First-principles data

formula, symmetry, system, experiment, theory, remark, result
BiGdTe3, "R3m, #160", -, -, DFT-r2SCAN, -, mean atomic volume 36.2 Å³/atom
Pt3Rh13, "Amm2, #38", "wavelength: 532, thickness: 10", -, "PBEsol, for the best-conducting or the mean polarisation", -, energy of the first plasmon for the polarisation of highest conductivity or averaged over polarisations 8.50 eV
Cs2S3Si, "C2/m, #12", -, -, r2SCAN+rVV10, -, ΔH_f -1.35 eV/atom
Co4Fe5, "I4/mmm, #139", (210) facet, -, DFT-r2SCAN, -, work function Φ 4.28 eV
AsFeTe, "P21/c, #14", "(100) facet, spin-unpolarized", -, DFT-r2SCAN, -, specific surface energy 0.82 J m⁻²
AsCuO4Pb, "P2/c, #13", temperature: 300, -, "derived from AMSET without the carriers' screening of phonons (r2SCAN's bands fitted to HSE06's, with spin-orbit coupling), and from the phonons' Boltzmann equation (r2SCAN+U+rVV10)", -, peak n-type ZT at 600 K with the lattice thermal conductivity scaled from 300 K 0.14
Y2Ge2O7, P41212, -, -, evGW0 from r2SCAN, -, minimum direct band gap (evGW0) 6.95 eV
AgAl3, "Pmmn, #59", -, -, DFT-r2SCAN, -, "current spin polarisation (positive for majority spin) 0.00 %; min. plasma freq. over all directions 6.47 eV; maximum directional plasma frequency ω_p,max 9.38 eV; ρ × λ 9.8 10⁻¹⁶ Ω m²; resistivity times electron mean free path along the axis where the product is smallest 7.4 10⁻¹⁶ Ω m²; worst-axis ρλ product 13.9 10⁻¹⁶ Ω m²"
O6ScV2, "P1, #1", temperature: 300, -, Boltzmann equation in r2SCAN+U, -, average phonon linewidth-to-frequency ratio at 300 K from the Boltzmann transport equation with r2SCAN+U 2.60 %; wave-like tunneling fraction of the lattice thermal conductivity at 300 K from the Boltzmann transport equation with r2SCAN+U 17.00 %
ordered ZnGe0.5Si0.5As2, "I-4, #82", -, -, "AMSET without the carriers' screening of phonons (r2SCAN's bands fitted to HSE06's, with spin-orbit coupling)", -, p-type carrier mobility at 600 K computed with AMSET 146 cm²/Vs; AMSET thermopower at 600 K for 10¹⁹ cm⁻³ hole doping 366 uV/K; hole mobility μ_h at 600 K along the second-highest-mobility axis (AMSET) 139 cm²/Vs; Fröhlich scattering rate for holes in the pristine material at 600 K 23.6 per ps; relative contribution of polar optical phonons to hole scattering in the pure crystal at 600 K 86 %; AMSET electrical conductivity at 600 K for a hole concentration of 10¹⁹ cm⁻³ 142 S/cm
Hf4GaC3, P63/mmc, -, -, anisotropic Eliashberg theory in r2SCAN, -, superconducting transition temperature from anisotropic Eliashberg theory with the r2SCAN functional 0.4 K
Bi2S2Te, "R-3m, #166", -, -, r2SCAN+rVV10, -, mean atomic volume 28.9 Å³/atom
Hf2Ta2C3, C2/m, -, -, "r2SCAN, from the optical spectrum", -, conduction-electron plasma energy 4.04 eV
La2SeSn, "I41/amd, #141", -, -, Boltzmann equation in r2SCAN, "without scattering by electrons; metallic, and in good metals electrons carry most of the heat; the lattice part leaves out scattering by electrons, so may be too high", "max/min LTC anisotropy at 300 K (DFT-r2SCAN + BTE) 1.29; κ_lat along the lowest-conductivity axis (T = 300 K, BTE, r²SCAN) 8.33 W m⁻¹ K⁻¹; Tr(κ_L)/3 (r2SCAN, T = 300 K) 9.93 W m⁻¹ K⁻¹"
cubic magnesium silicide, -, -, "linear thermal expansion coefficient = 11.5 10⁻⁶/K (300 K), Grüneisen parameter = 1.17 (polycrystal, 295 K, macroscopic value from thermal expansion and calorimetry)", "PBEsol, quasi-harmonic to first order", -, average linear thermal expansion coefficient at 300 K (PBEsol) 14.5 ×10⁻⁶ K⁻¹; linear thermal expansivity α averaged from 300 K to 1000 K using the PBEsol functional 15.6 ×10⁻⁶ K⁻¹; PBEsol Grüneisen parameter γ at 300 K 1.34; (∂P/∂T)_V at 300 K from PBEsol 2.37 MPa/K
FeN, F-43m, (110) surface, -, DFT-r2SCAN, -, specific surface energy 1.72 J m⁻²